Simulation summary

Crystal; Symmetry; Case; experimental value; Method; Remark; Result
spinel Co3S4; -; [001] axis strained by +1.6%, remaining dimensions unchanged; -; GGA-PBE; -; "density of electronic states g(E) within roughly 0.4 eV on either side of the Fermi level 0.684 states/eV per atom; strain energy Es 2.070 meV atom⁻¹; uniaxial stress (tension positive) 3.153 GPa"
MgCu2; Fd-3m; -0.75% biaxial strain in the (111) plane; unstrained MgCu2 (Fd-3m): volume = 14.42 Å³/atom (diffraction); PET-OMAD-S (machine-learned potential); -; V/N 13.8 Å³ per atom
SnGe2O6; C222; -; -; PBE0@PBE; -; computed lowest direct bandgap 5.135 eV
Ba2TiRuO6; P4/mmm; -; -; GGA-PBE; -; density of electronic states g(E) within roughly 0.2 eV on either side of the Fermi level 0.448 states/eV per atom
ZrS2; P42/nmc; -; -; MACE-MPA-0 (machine-learned potential); -; V/N 21.0 Å³ per atom
LaYTa2O8; P2; -; -; PET-OMAD-S (machine-learned potential); -; V/N 13.1 Å³ per atom
Al3As2P; Cmc21; -; -; SCAN; doubtful; electron effective mass m* 0.31 m_0
SbP; -; free-standing 2D crystal, +4.5% equibiaxial in-plane strain; -; r²SCAN+D3(BJ); doubtful; IP 4.73 eV
Cs4I3Br; Im-3m; -; -; GGA-PBE; -; "relative permittivity εr (electronic contribution, averaged over directions) 3.122; isotropically averaged refractive index n(λ → ∞) 1.767; Δn (ne − no) 0.000"
GeSi5C6; P3m1; uniaxially strained by +1.5% along [11-20]; -; DFT-LDA; -; electron effective mass m* 0.42 m_0
YNbPtZn; Pm; under biaxial strain of +1% in the (001) plane, other dimensions fixed; -; CHGNet 0.3.0 (machine-learned potential); doubtful: it relaxed to a cell whose proportions differ from the given one's by over 8%; "strain energy Es 3.669 meV atom⁻¹; average of the two in-plane principal stresses (tension taken as positive) 2.737 GPa"
Cd2TiO4; Pbam; -; -; GGA-PBE; -; formation energy -1.85 eV atom⁻¹
SrAl2HfO6; R32; P = 8 GPa; -; GGA-PBEsol; doubtful; directionally averaged hole effective mass (harmonic mean) 1.026 m_0
scheelite-type YAsO4; I41/a; -; -; r²SCAN+rVV10; -; directionally averaged hole effective mass (harmonic mean) 1.809 m_0
TaGa3; I4/mmm; at 3 GPa; TaGa3 (I4/mmm) at ambient pressure: volume = 16.05 Å³/atom (diffraction); PET-OMat-S (machine-learned potential); -; V/N 15.7 Å³ per atom
GaSe; F-43m; -; GaSe (P63/mmc): volume = 24.13 Å³/atom (diffraction); vdW-DF-C09; -; V/N 29.2 Å³ per atom
GeSi3; P-4m2; -; -; GGA-PBEsol; -; "Voigt–Reuss–Hill shear modulus 59.30 GPa; polycrystalline Young's modulus (Hill) 145.1 GPa; second-order elastic constant C11 174.9 GPa; second-order elastic constant C12 30.77 GPa; second-order elastic constant C13 57.68 GPa"
B2 CoAl; Pm-3m; +0.75% uniaxial strain along [001]; -; PET-MAD-S 1.6 (machine-learned potential); -; V/N 11.3 Å³ per atom
Hf3ZrO8; I-42m; -; -; GGA-PBE; -; computed lowest direct bandgap 4.535 eV
Ag3PS4; Pmn21; +1.2% biaxial strain in the (001) plane; -; DFT-LDA; -; electron effective mass m* 0.22 m_0
clinopyroxene MgGeO3; -; uniaxially strained by +3.6% along [001]; -; GGA-PBE; -; electron effective mass m* 0.35 m_0
BaMg4La; F-43m; -; -; PBEsol+SOC; -; density of electronic states g(E) within roughly 0.2 eV on either side of the Fermi level 0.917 states/eV per atom
In6P4SbAs; Cm; -; -; GGA-PBE; doubtful: the gap is so narrow that the bands may be inverted; directionally averaged hole effective mass (harmonic mean) 0.060 m_0
rutile (TiO2); -; -; -; GGA-PBE; -; min. optical phonon freq. at Γ (imag. as negative) -101.4 cm⁻¹
Ga2AsSb; P3m1; -; -; SCAN; -; formation energy -0.23 eV atom⁻¹
WMoSe4; -; free-standing 2D crystal, +1.6% equibiaxial in-plane strain; -; optB86b-vdW; -; electron effective mass m* 0.41 m_0
TiAlC2; P4/mmm; -; -; PET-OMAD-S (machine-learned potential); -; min. optical phonon freq. at Γ (imag. as negative) 146.5 cm⁻¹
body-centered cubic Li; -; -; volume = 21.05 Å³/atom (20 K, diffraction); SevenNet-0 (machine-learned potential); -; V/N 20.1 Å³ per atom
CdSn2GeO4; Cm; P = 4.5 GPa; -; rev-vdW-DF2; -; V/N 14.7 Å³ per atom
GaS; -; free-standing 2D crystal, +1.6% in-plane uniaxial strain perpendicular to the shortest lattice vector, other dimensions fixed; -; GGA-PBE; -; "average nearest-neighbor distance ⟨dNN⟩ 2.363 Å; thickness excluding van der Waals radii 4.619 Å; shortest S–X distance (X in the first shell) 2.363 Å; largest S–ligand distance in the first coordination shell 2.374 Å"
Sr2TaTiO6; Fm-3m; -; -; GGA-PBEsol; -; "lattice parameter a 7.927 Å; crystal density 6.668 g cm⁻³; average nearest-neighbor distance ⟨dNN⟩ 2.141 Å"
SnGe; Cm; (001) in-plane biaxial strain of -1%; -; GGA-PBE; -; V/N 23.8 Å³ per atom